Computed values

When In2PSb (No. 156) is calculated with PBE+D3, the volume is 30.9 Å³/atom. We ran GFN1-xTB (tight binding) on tin (Sn) (No. 227) (under 8 GPa pressure) and found that its volume is 30.9 Å³/atom. When Sn (Fd-3m) at ambient pressure is measured, the volume is 34.19 Å³/atom (diffraction). We ran DFT (LDA) on C7GeSi8 (No. 156) (remark: doubtful: it includes the strain energy of another functional's geometry) and found that its heat of formation is -0.11 eV per atom. When HfN3Nb2 (No. 164) is calculated with DFT (LDA), the DOS near EF (about ±0.2 eV) is 0.417 states/eV per atom.